GeHfSi$_{3}$Ti, film with its surfaces parallel to the (100) planes, approximately 9 Å thick, indexed in the ordered unit cell, with Pt on the outermost Ge sites; DFT (LDA); density of states within about 0.2 eV of the Fermi level 0.569 states/eV per atom
AlAs$_{3}$B$_{4}$Sb$_{2}$ (Imm2, No. 44); DFT-PBE; computed band gap 0.55 eV
SnPb3O4, sheet; DFT-PBEsol (remark: doubtful); electron affinity 2.58 eV
GeO$_{8}$SiTi$_{2}$ (C2, No. 5); DFT-r2SCAN; volume 20.2 Å³ per atom
Si; MEAM (force field); longitudinal speed of sound in a polycrystal 8.921 km/s; transverse speed of sound in a polycrystal 5.274 km/s; elastic Debye temperature 641.0 K [experiment: longitudinal speed of sound 8.43 km/s (approximate, anisotropic), transverse speed of sound 5.344 km/s (cubic, 0 K), Debye temperature 640 K (diamond, 300 K)]
ordered Sn$_{0.25}$Si$_{0.25}$Ge$_{0.5}$ (Pmm2, No. 25); DFT-PBE; volume 25.9 Å³ per atom
ordered Ga$_{0.75}$Al$_{0.25}$N (P$\bar{4}$3m, No. 215), V$_{\mathrm{Ga}}$ (q = 0) defect, 32 atoms per supercell, pure elements as reference; DFT-PBE; defect formation energy 6.91 eV
CoTi (Pm$\bar{3}$m, No. 221), (110) surface, 8.3 Å thick film; DFT-PBEsol (remark: doubtful); density of states within about 0.2 eV of the Fermi level 0.878 states/eV per atom
Ba$_{2}$O$_{6}$SnTi (Fm$\bar{3}$m, No. 225); DFT-PBEsol; density 6.672 g/cm³; mean distance to the nearest neighbour 2.166 Å; lattice constant a 8.117 Å; mean distance from Ba to its 12 nearest neighbours 2.870 Å
AlAs$_{4}$GaIn$_{2}$ (Cm, No. 8), (010) surface, 4.2 Å thick film; LAK (remark: doubtful: it includes the strain energy of another functional's geometry); surface energy 0.52 J/m²
cubic O$_{3}$Re (Pm$\bar{3}$m, No. 221); DFT (LDA) (remark: doubtful); density of states within about 0.4 eV of the Fermi level 0.211 states/eV per atom
LiCrPBr (P3m1), S substituting for Br, 1 in 9; DFT-PBE; computed widest gap near the Fermi level 0.338 eV; computed gap between filled and empty levels 0.000 eV
thenardite (Na$_{2}$O$_{4}$S), F$_{\mathrm{O}}$ defect, site fraction 1/16; DFT-r2SCAN; lattice constant a 6.005 Å; lattice constant b 9.850 Å; lattice constant c 12.19 Å; mean distance from the doped site to its nearest neighbour 2.150 Å; change in volume per atom 3.016 %
BaNi$_{2}$P$_{4}$ (I4/mmm, No. 139), La$_{\mathrm{Ba}}$ defect, site fraction 1/4; DFT-PBEsol; substitution energy -0.39 eV
alpha-AgGaO2 (R-3m), (11-20) surface, 4.5 Å film; DFT-PBEsol; surface energy 1.11 J/m²
alpha-ClCs, (110) surface, 23.0 Å thick film; HSE06@PBE; computed smallest direct gap 5.696 eV [experiment: bulk ClCs (ClCs type, Pm-3m): band gap 8.3 eV (mostly low-temperature values)]
ordered Zr$_{0.5}$Ti$_{0.5}$Si (Pmn2$_{1}$, No. 31), Hf$_{\mathrm{Ti}}$ defect, site fraction 1/8; DFT-PBE; substitution energy -0.03 eV
anti-NiAs-type NNb, (10$\bar{1}$0) surface, 10.2 Å thick film; DFT-PBEsol; mean distance to the nearest neighbour 2.147 Å; distance between the film's outermost nuclei 9.001 Å; shortest distance between two atoms 2.113 Å
C$_{2}$Hf$_{3}$N$_{2}$Ti (R3m, No. 160); DFT-r2SCAN; lattice constant a 3.195 Å; lattice constant c 31.18 Å
ZnSnSb2 (I-42d), (110) surface, 4.5 Å film; DFT-r2SCAN; ionization potential 4.98 eV
ordered Ge$_{0.75}$Si$_{0.25}$ (Cm, No. 8), Si$_{\mathrm{Ge}}$ (q = 0) defect (site 8 of 9), 36-atom simulation cell, Ge-rich chemical potentials; DFT-PBE; defect formation energy 0.00 eV
S$_{4}$Se$_{2}$W$_{3}$ (Cm, No. 8); PBE+D3(BJ); lattice constant a 5.536 Å; lattice constant b 9.588 Å; lattice constant c 6.434 Å; density 8.499 g/cm³; mean distance to the nearest neighbour 2.434 Å; β of the conventional cell 106.6 °
SiTi (Cmmm, No. 65), (100) surface, 7.2 Å thick film; DFT-PBEsol; mean distance to the nearest neighbour 2.618 Å; distance between the film's outermost nuclei 5.480 Å; shortest distance between two atoms 2.587 Å
ordered CdS$_{0.2}$Se$_{0.8}$ (R3m, No. 160); RPBE (remark: doubtful: it includes the strain energy of another functional's geometry); energy of formation -0.63 eV per atom
Ge, (311) surface, 8.7-Å-thick slab passivated with hydrogen; DFT-PBEsol; ionization potential 4.70 eV
FeTeS (Pmn21), (100) surface, 9.0 Å film; DFT-PBE (remark: doubtful: it includes the strain energy of another functional's geometry); surface energy 0.98 J/m²
Bi2Te2S (R-3m), sheet, 3 layers; PBEsol+D3(BJ); ionization potential 5.10 eV
H$_{2}$NaO$_{2}$Rb (Pm, No. 6), with +1% equibiaxial strain parallel to (001) in the ordered crystal's frame; PBE0; computed widest gap near the Fermi level 4.860 eV; computed gap between filled and empty levels 4.860 eV
CoPdSi (P$\bar{6}$2m, No. 189), Ge$_{\mathrm{Si}}$ defect (next to 6 Co and 3 Pd), site fraction 1/9; DFT-PBEsol; lattice constant a 5.957 Å; lattice constant c 3.611 Å; mean distance from the doped site to its 9 nearest neighbours 2.403 Å; change in volume per atom 0.811 %
AuNi (P4/mmm, No. 123), (110) surface, 8.3 Å thick film; DFT-PBE; mean distance to the nearest neighbour 2.616 Å; distance between the film's outermost nuclei 6.342 Å; shortest distance between two atoms 2.589 Å
monoclinic InSe, two-dimensional (2D) nanosheet, 1 layer thick; PBE+D3(BJ); electron affinity 3.70 eV [experiment: InSe (layered, R3m): electron affinity 4.45 eV (few layers)]
A-La$_{2}$O$_{3}$, V$_{\mathrm{La}}$ (q = 0) defect, simulation box of 30 atoms; DFT-PBEsol; mean outward shift of the defect site's first shell of neighbours 0.329 Å; largest shift of a host atom 0.908 Å